DFT results

With r2SCAN, we obtain for BaBS3 (#14) a shear modulus G of 8 GPa and a Young's modulus E of 21 GPa.

With r2SCAN, we obtain for TKP (K3PO4) (#62) a K_0 of 43 GPa.

With r2SCAN, we obtain for Cs2P3 (Fmmm) a net magnetic moment μ of 0.0 μ_B/atom.

With r2SCAN, we obtain for GaZr5Sb3 (#193) a volume of 21 Å³ per atom.

With r2SCAN, we obtain for the ZnNi6La12(110) surface (#204) (spin-restricted) a WF of 2.7 eV.

With r2SCAN, we obtain for RbBS3 (#14) a net magnetic moment μ of 0.0 μ_B/atom.

With r2SCAN, we obtain for BiGa8As7 (#216) a net magnetic moment μ of 0.0 μ_B/atom.

With r2SCAN, we obtain for Al2Ag9Ca (#141) a net magnetic moment μ of 0.0 μ_B/atom.

Calculations on the hexagonal NiMg2(20-23) surface (spin-restricted) with r2SCAN yield a WF of 3.7 eV.

With derived from diffusion Monte Carlo on cohesion (with LDA's fixed nodes) and from the RPA on formation and cohesion (on r2SCAN's orbitals), we obtain for Sr2CN2F2 (#164) a RPA underestimation of the cohesive energy of 0.27 eV/atom.

With r2SCAN, we obtain for GaSrLiN2 (#12) a volume of 13 Å³ per atom. In the lab, it shows a volume of 13.00 Å³/atom (diffraction).

Calculations on KNaO2H2 (#140) with r2SCAN yield a K_0 of 32 GPa.

Calculations on the ZrCrCuSe4(011) surface (#74) with r2SCAN yield a WF of 5.0 eV.

With PBEsol+DMFT at 600 K with a fixed double counting, we obtain for AlCo4Mn3 (#139) a magnetic-ion contribution to the states at the poorer edge of the DMFT gap (0 if there is no gap or a wide band sets it) of 0.00 %.

With r2SCAN+DMFT at 600 K, we obtain for Ca2CrNbO6 (P21/c) a magnetic-ion contribution to the states at the poorer edge of the DMFT gap (0 if there is no gap or a wide band sets it) of 46 %.

With derived from the RPA on the spins' coupling (on r2SCAN+U's orbitals), we obtain for Magnéli phase tetravanadium heptoxide (remark: too small to rank the orders) a RPA stabilization energy of the lowest antiferro- or ferrimagnetic order over FM of -3 meV per magnetic atom.

With r2SCAN, we obtain for RuCa3O6 (#148) a volume of 14 Å³ per atom.

Calculations on Pt4NaSi3 (#123) with the RPA on formation and cohesion (on r2SCAN's orbitals) yield an atomisation energy per atom within the random phase approximation (RPA) of 5.20 eV/atom and an energy of formation from the elements within the RPA of -0.605 eV/atom.

Calculations on Mg2WO5 (Cmcm) with r2SCAN yield a net magnetic moment μ of 0.0 μ_B/atom.

Calculations on Hf2MoO6 (P-1) with r2SCAN+U yield a shear modulus G of 115 GPa and a Young's modulus E of 297 GPa.

Calculations on Cu9Mn3Ce2As7 (#174) with PBEsol+DMFT at 600 K with a fixed double counting and no 4f levels on trivalent Ce yield a magnetic-ion contribution to the states at the poorer edge of the DMFT gap (0 if there is no gap or a wide band sets it) of 0.00 % and an average long-lived magnetic moment of the Mn atoms from DMFT of 3.81 μB.

With r2SCAN, we obtain for the (121) surface of Ca2AuSi2 (Immm) a WF of 3.2 eV.

With r2SCAN, we obtain for the In4SeS5(021) surface (#59) a surface formation energy of 0.3 J/m2.

Calculations on B19 PdTi (#51) with r2SCAN yield a volumetric mass density of 8.25 g/cc, a decomposition energy ΔE_d (compound minus competing phases) of 6 meV per atom, a cohesive energy (E_coh) of 4.94 eV/atom and a density of states at the Fermi level of 0.91 per eV per atom.

With HSE06, we obtain for chalcopyrite cadmium germanium diphosphide a computed min. direct gap of 1.67 eV. As measured, it has a band gap of 1.72 eV (chalcopyrite).

With r2SCAN, we obtain for the CoTi5(101) surface (#63) (spin-restricted) a surface formation energy of 1.9 J/m2.

With r2SCAN+U, we obtain for Mg8Mn3O11 (R-3m) a K_0 of 164 GPa.

Calculations on the (211) surface of ZrWTc2 (Fm-3m) with r2SCAN yield a WF of 3.8 eV.

With r2SCAN+rVV10, we obtain for InAg2BSe4 (#82) a volume of 23 Å³ per atom.

With HSE06, we obtain for Cd3Te2Se (#9) a computed min. direct gap of 1.47 eV and a computed E_gap with SO coupling of 1.23 eV.

With r2SCAN, we obtain for the ZnPd3Eu3As4(001) surface (#47) a surface formation energy of 0.9 J/m2.

With HSE06, we obtain for NbCsB2O6 (#31) a computed E_gap of 5.1 eV.